Calculated properties

Ge2SbS2I3 (space group Cmcm), under 1 GPa pressure / DFT (LDA) / theoretical smallest direct gap: 0.623 eV
AlSb (space group F-43m), at 3 GPa / GW (G0W0 from PBE) / theoretical smallest direct gap: 2.643 eV [lab value: AlSb (F-43m) at ambient pressure: smallest direct gap 2.3 eV]
Tl3BiCl6 (space group Fm-3m) / WC / theoretical smallest direct gap: 1.714 eV
BaCO3 (space group R3m) / HSE06@PBE / theoretical smallest direct gap: 6.618 eV
ZnTe (space group F-43m), +1.5% biaxial strain in the (001) plane / HSE06@PBE / theoretical smallest direct gap: 2.046 eV [lab value: unstrained ZnTe (F-43m): band gap 2.26 eV (298 K)]
ZrSSe (space group P3m1) / rVV10 / theoretical smallest direct gap: 1.218 eV
Hf2TiSiO8 (space group I-4m2) / PBEsol+U / theoretical smallest direct gap: 3.974 eV
TiSnS2Se2 (space group P3m1) / PBE0 (remark: doubtful: the step to a band edge, which was taken from another method's bands, may not hold here) / theoretical smallest direct gap: 1.591 eV
scheelite-type AgTcO4, uniaxial strain ∥ [001]: +1% / hybrid DFT (HSE06) / theoretical smallest direct gap: 2.943 eV
SnGeSiN4 (space group Pm), -3.6% (100) biaxial strain, out-of-plane dimension fixed / HSE06@PBE / theoretical smallest direct gap: 3.290 eV
In2AlN3 (space group P-3m1), uniaxial strain ∥ [11-20]: -1.2% / DFT (PBEsol) / theoretical smallest direct gap: 0.869 eV
rock-salt RbF (space group Fm-3m) / PBE+D3(BJ) / theoretical smallest direct gap: 5.655 eV [lab value: band gap 10.3 eV]
SnZnO2 (space group P4mm) / PBE0@PBE / theoretical smallest direct gap: 3.274 eV
KO3Cl phase II / DFT (PBEsol) / theoretical smallest direct gap: 5.021 eV [lab value: KO3Cl (P21/m): band gap 8.0 eV (reflection and photoemission yield spectra)]
BiSeCl (space group Pnma), under +2.25% shear between [010] and [001] / DFT (LDA) / theoretical smallest direct gap: 1.553 eV
ordered NaTa0.5Nb0.5O3 (space group R-3) / DFT (LDA) / theoretical smallest direct gap: 2.312 eV
ScBN2 (space group Aem2), fixed GaBN2 cell / r2SCAN+rVV10 / theoretical smallest direct gap: 1.428 eV
BC2N (space group Pmm2) / DFT (PBEsol) / theoretical smallest direct gap: 1.760 eV
HfGe2SiO8 (space group C2/m) / HSE06@PBE / theoretical smallest direct gap: 4.513 eV
CdI2-type HfS2, -0.5% equibiaxial strain in (0001) / hybrid DFT (HSE06) / theoretical smallest direct gap: 2.705 eV
Zn4InScO7 (space group P63/mmc) / hybrid DFT (HSE06) / theoretical smallest direct gap: 2.850 eV
ordered Mg0.2Zn0.8S (space group R3m), -1.5% equibiaxial strain in (0001) / PBE+D3 / theoretical smallest direct gap: 2.614 eV
MgPb2TeO6 (space group Fm-3m) / DFT (LDA) / theoretical smallest direct gap: 2.128 eV
CoCl3 (space group P3212) / DFT (LDA) / theoretical smallest direct gap: 0.812 eV